Relaxed structures from a DFT study of vanadium (V, which isn't a vacancy) on Ba's site in BaTiO3 (R3m)

They can include metastable forms and reference structures, such as a clean host or a free molecule. Learned potentials proposed many of the starting structures, and made any amorphous part.

A periodic cell (Ba11O36Ti12V, charge -3), relaxed in HSE06 with forces of up to 0.11 eV/Å left:
60
Lattice="-5.6797 6.5584 -4.6628 2.8399 8.198 4.6628 5.6797 6.5584 -4.6628" pbc="T T T"
Ba -0.011 9.871 -6.969
O -2.852 9.798 -6.906
O 2.89 9.758 -6.896
O -1.468 12.279 -6.863
O 1.373 12.318 -6.879
O 1.455 17.279 -6.904
Ti 0.068 13.129 -5.911
Ti -2.767 8.174 -5.781
Ti 2.79 8.225 -5.838
O -2.864 6.619 -4.673
O 1.323 13.903 -4.667
Ba 0.02 6.533 -4.63
O -1.482 8.961 -4.649
O 1.491 8.95 -4.644
O -0.014 11.432 -4.591
Ba 2.832 11.474 -4.616
O 4.23 13.952 -4.619
O 2.832 16.495 -4.642
O 1.409 18.903 -4.559
O 2.835 6.52 -4.529
O 4.284 9.064 -4.547
Ti 5.64 9.768 -3.55
Ti 0.008 9.858 -3.486
Ti 2.851 14.746 -3.49
Ba 0.04 3.271 -2.323
O -1.412 5.769 -2.252
Ba -2.883 8.192 -2.332
Ba 2.866 8.182 -2.335
Ba 0.001 13.121 -2.324
O 2.86 13.055 -2.252
Ba 5.695 13.091 -2.305
O 1.416 15.575 -2.292
O 1.348 5.785 -2.196
O -0.02 8.182 -2.242
O 5.651 8.221 -2.234
O -1.467 10.713 -2.23
O 1.487 10.66 -2.221
O 4.271 10.657 -2.226
O -2.83 13.194 -2.156
O -1.468 15.545 -2.204
O 4.36 15.578 -2.247
Ti -0.044 6.531 -1.212
Ti -2.819 11.408 -1.165
Ti 2.81 11.522 -1.192
Ba 2.826 4.897 0.004
Ba 0 9.847 0.025
Ba 5.678 9.857 0.022
O 1.505 12.279 0.015
O 1.352 2.484 0.096
O -0.03 4.921 0.081
O 1.414 7.409 0.126
O 4.188 7.385 0.104
O 2.835 9.793 0.118
O -1.406 12.325 0.066
O 4.313 12.317 0.107
Ti 2.839 8.19 1.059
Ti -0.062 13.113 1.134
Ti 5.786 13.15 1.106
O 1.515 8.97 2.573
V 2.944 8.182 3.839

A periodic cell (Ba11O36Ti12V, net moment 3 μB), relaxed in DD-RSH-CAM with forces of up to 0.15 eV/Å left:
60
Lattice="-5.6797 6.5584 -4.6628 2.8399 8.198 4.6628 5.6797 6.5584 -4.6628" pbc="T T T"
O 1.395 17.13 -6.973
O -2.884 9.747 -6.893
O 2.882 9.757 -6.906
O -1.423 12.231 -6.882
O 1.421 12.222 -6.906
O -0.005 14.622 -6.842
Ti -0.012 13.037 -5.987
Ti -2.759 8.261 -5.851
Ti 2.75 8.262 -5.851
Ba 0.008 6.564 -4.665
Ba -0.01 16.37 -4.661
O 2.855 6.449 -4.557
O 4.413 8.815 -4.636
O -1.534 8.945 -4.637
O 1.53 8.955 -4.638
O -0.005 11.422 -4.589
Ba 2.837 11.471 -4.647
O 1.477 13.897 -4.567
O 4.229 13.931 -4.561
O 1.375 18.77 -4.581
O -2.845 6.432 -4.547
O 2.819 16.307 -4.536
Ti 2.827 14.725 -3.629
Ti -0.004 9.888 -3.472
Ti 5.67 9.959 -3.424
Ba 0.007 3.429 -2.405
Ba 2.876 8.17 -2.35
Ba -2.881 8.184 -2.348
O 4.288 10.572 -2.327
Ba -0.032 13.142 -2.348
Ba 5.692 13.147 -2.305
Ba 2.826 18.007 -2.331
O -1.387 5.77 -2.221
O 1.363 5.791 -2.189
O -0.005 8.175 -2.238
O -1.502 10.668 -2.185
O 1.502 10.68 -2.197
O -2.871 12.998 -2.222
O 2.861 13.052 -2.219
O 1.33 15.538 -2.245
O 4.344 15.56 -2.241
Ti -0.017 6.593 -1.28
Ti -2.781 11.553 -1.198
Ti 2.744 11.559 -1.171
V -0.009 0.92 -0.62
O 1.269 2.238 0.022
Ba 2.838 4.929 0.007
Ba -0.013 9.831 0.021
O 1.43 12.285 0.049
O 0.002 4.821 0.102
O 1.42 7.419 0.147
O 4.201 7.385 0.141
O 2.851 9.786 0.135
O -1.401 12.237 0.088
O 4.299 12.288 0.077
Ti 5.778 13.121 1.021
Ti 2.83 8.215 1.072
Ti -0.129 13.165 1.083
O 1.556 8.983 2.582
O 4.113 8.958 2.586

A periodic cell (Ba11O36Ti12V, charge -3), relaxed in DD-RSH-CAM with forces of up to 0.11 eV/Å left:
60
Lattice="-5.6797 6.5584 -4.6628 2.8399 8.198 4.6628 5.6797 6.5584 -4.6628" pbc="T T T"
Ba -0.007 9.885 -6.978
O 2.875 9.731 -6.903
O -2.874 9.767 -6.884
O 1.542 12.215 -6.938
O -1.451 12.276 -6.903
O 1.46 17.304 -6.899
Ti -2.783 8.238 -5.842
Ti 0.012 13.085 -5.827
O 1.52 8.929 -4.657
O -2.856 6.509 -4.578
Ba -0.005 6.538 -4.613
O 2.891 6.506 -4.586
O -1.512 8.94 -4.641
O 4.318 9.008 -4.59
O 0.023 11.4 -4.575
Ba 2.85 11.463 -4.639
O 1.436 13.935 -4.615
O 2.834 16.498 -4.64
Ti 2.924 5.006 -3.556
Ti 5.675 9.679 -3.546
Ti 0.002 9.835 -3.463
Ti 2.815 14.745 -3.499
Ba 0.011 3.31 -2.338
O -1.355 5.76 -2.257
O 1.427 5.778 -2.257
Ba -2.87 8.169 -2.32
O 0.022 8.191 -2.269
Ba 2.855 8.188 -2.336
O 5.692 8.325 -2.284
Ba -0.019 13.113 -2.302
Ba 5.682 13.084 -2.342
O 4.297 15.562 -2.272
O -1.488 10.735 -2.225
O 1.49 10.678 -2.185
O 4.222 10.692 -2.224
O 2.844 13.066 -2.217
O 1.318 15.586 -2.245
O -2.85 13.207 -2.106
O -1.511 15.55 -2.115
Ti -0.069 6.511 -1.183
Ti -2.855 11.413 -1.172
Ti 2.845 11.519 -1.21
Ti 5.612 16.433 -1.202
O 0.013 4.933 0.036
Ba 2.821 4.907 0.004
O -1.341 7.354 -0.011
Ba -0.001 9.842 0.008
Ba 5.677 9.876 0.006
O 1.389 2.493 0.106
O 1.486 7.409 0.117
O 4.223 7.417 0.144
O 2.855 9.811 0.133
O -1.384 12.305 0.099
O 1.411 12.31 0.092
O 4.285 12.319 0.09
O 7.057 12.314 0.124
Ti 2.844 8.207 1.069
Ti -0.117 13.183 1.082
O 1.454 8.978 2.492
V 2.773 8.241 3.866
